Simulation summary

At the rVV10 level, monoclinic NaCd2GaSeS3 (space group Cm) (remark: doubtful: it includes the strain energy of another functional's geometry) shows an energy of mixing from NaCd2GaS4 and NaCd2GaSe4 in the I-42m structure of 1.877 meV/atom.
According to GFN1-xTB (tight binding), orthorhombic Si5C3 (space group Amm2) (at 12 GPa) has a volume of 12.3 Å³ per atom.
At the PET-MAD-S 1.6 (machine-learned potential) level, orthorhombic In2Ga3P2As3 (space group Imm2) shows a volume of 23.9 Å³ per atom.
Measurements on LaAlO3 (R-3c) find a volume of 11.05 Å³/atom (diffraction). According to DFT (PBEsol), rhombohedral LaAlO3 (space group R-3c) has a volume of 10.8 Å³ per atom.
According to r2SCAN meta-GGA, OsAs4 (space group C2221) has a lowest optical phonon at the zone centre (negative if imaginary) of 98.34 cm⁻¹.
Experiment gives unstrained V3Si (Pm-3n) a band gap of 0 eV (a metal, no gap). At the HSE06 hybrid DFT level, cubic V3Si (+1.6% uniaxial strain along [111]) shows a calculated band gap of 0.00 eV.
At the r2SCAN meta-GGA level, cubic Cs3SO4Cl (space group P-43m) (remark: without LO-TO splitting) shows a highest zone-center phonon frequency of 1051 cm⁻¹.
According to PBE0, rhombohedral MgPb2ZnTe4 (space group R3m) has a calculated band gap of 1.74 eV.
At the HSE06 hybrid DFT level, antiferroelectric NaCN shows a volume of 16.2 Å³ per atom.
At the r2SCAN meta-GGA level, trigonal HfNb2Au9 (space group P-3m1) (remark: doubtful: a missing or small moment may come from starting with too little spin, or none) shows a lowest optical phonon at the zone centre (negative if imaginary) of -31.64 cm⁻¹.
According to optPBE-vdW, Pb7S2Se2Te3 (space group C2/m) has a formation energy of -0.54 eV per atom.
At the r2SCAN meta-GGA level, tetragonal Al3AsSb2 (space group I-4m2) shows a lattice constant a of 4.256 Å, a lattice constant c of 18.02 Å, a density of 4.063 g/cm³, a mean distance to the nearest neighbour of 2.584 Å, a shortest distance from Sb to its first shell of neighbours of 2.650 Å and a longest distance from Sb to its first shell of neighbours of 2.650 Å.
According to DFT (PBEsol), CaLaIn4 (space group Imm2) (-2% uniaxial strain along [100]) has a volume of 26.7 Å³ per atom.
At the MACE-MPA-0 (machine-learned potential) level, Ba4ZnAu (space group P4/mmm) shows a shear modulus (Hill average) of 7.99 GPa, a Young's modulus (Hill average) of 21.34 GPa, an elastic constant C11 of 30.97 GPa, an elastic constant C12 of 22.73 GPa, an elastic constant C13 of 11.13 GPa and an elastic constant C33 of 43.63 GPa.
According to HSE06 hybrid DFT, Cs2PdH2 (space group I4/mmm) has a lattice constant a of 4.544 Å, a lattice constant c of 13.49 Å, a density of 4.461 g/cm³, a mean distance to the nearest neighbour of 2.297 Å and a mean distance from Pd to its 2 nearest neighbours of 1.697 Å.
At the DFT (PBEsol) level, tetragonal Rb2ZnF4 (space group I4/mmm) (on the lattice of Rb2CdF4) shows a lowest optical phonon at the zone centre (negative if imaginary) of 33.86 cm⁻¹.
At the TPSS level, 4H hexagonal Ag (-2% biaxial strain in the (0001) plane) shows a density of states within about 0.2 eV of the Fermi level of 0.274 states/eV per atom and a mean Fermi velocity of 13.75 10⁵ m/s.
In the lab, Zn2PN3 (Cmc21) shows a = 9.418, b = 5.44, c = 4.948 Å (powder X-ray diffraction, on the paper's own axes). According to r2SCAN meta-GGA, orthorhombic Zn2PN3 (space group Cmc2_1) (-2% biaxial strain in the (010) plane) has a lattice constant a of 9.143 Å, a lattice constant b of 5.533 Å, a lattice constant c of 4.833 Å, a density of 5.537 g/cm³, a mean distance to the nearest neighbour of 1.744 Å and a shortest distance from N to its first shell of neighbours of 1.606 Å.
According to DFT (PBEsol), Al3P2As (space group I-4m2) has a transverse speed of sound in a polycrystal of 3.912 km/s and an elastic Debye temperature of 467.9 K.
At the vdW-DF-cx level, Al2Ga3N3O3 (space group Pmm2) shows a calculated band gap of 2.04 eV.
According to GFN1-xTB (tight binding), trigonal Mo3S3Se2Te (space group P3m1) (remark: doubtful: it relaxed to a cell whose proportions differ from the given one's by over 8%) has a volume of 18.6 Å³ per atom.
Experiment gives Ge0.9Sn0.1 (alloy, Fd-3m) a smallest direct gap of 0.53 eV (film, 59 nm, 82 K, photovoltage spectroscopy). According to HSE12s, SnGe9 (space group Cm) has a calculated smallest direct gap of 0.482 eV.
At the PET-OMat-S (machine-learned potential) level, tetragonal WZnAl2 (space group I-4m2) (+1% biaxial strain in the (001) plane) (remark: without LO-TO splitting) shows a highest zone-center phonon frequency of 329 cm⁻¹.
At the DFT (PBEsol) level, tetragonal NbRuCo2 (space group P4/mmm) (+1.5% shear strain between [001] and [110]) shows a lowest optical phonon at the zone centre (negative if imaginary) of 162.2 cm⁻¹.
According to MACE-MPA-0 (machine-learned potential), tetragonal Sn2PbSi (space group I-42d) (-2% uniaxial strain along [110]) (remark: without LO-TO splitting) has a highest zone-center phonon frequency of 244 cm⁻¹.
At the DFT-LDA level, tetragonal BaAu2BP (space group I4mm) shows a density of states within about 0.2 eV of the Fermi level of 0.295 states/eV per atom.
At the r2SCAN meta-GGA level, cubic BaFeO3 (space group Pm-3m) (-2.25% biaxial strain in the (001) plane, other dimensions held) (remark: without LO-TO splitting) shows a highest zone-center phonon frequency of 499 cm⁻¹.
At the N12-SX level, rhombohedral InAlS3 (space group R32) shows a calculated band gap of 2.64 eV.
According to HSE06 hybrid DFT, monoclinic Na2YBiTe4 (space group P2/m) (-1% biaxial strain in the (100) plane) has a calculated smallest direct gap of 2.122 eV.
At the r2SCAN meta-GGA level, CaHg2Cd2S5 (space group Imm2) shows a formation energy of -0.84 eV per atom.
At the WC level, trigonal B2NP (space group P3m1) shows a formation energy of -0.46 eV per atom.
According to rVV10, trigonal PbB2O3F2 (space group P31m) has a volume of 10.6 Å³ per atom.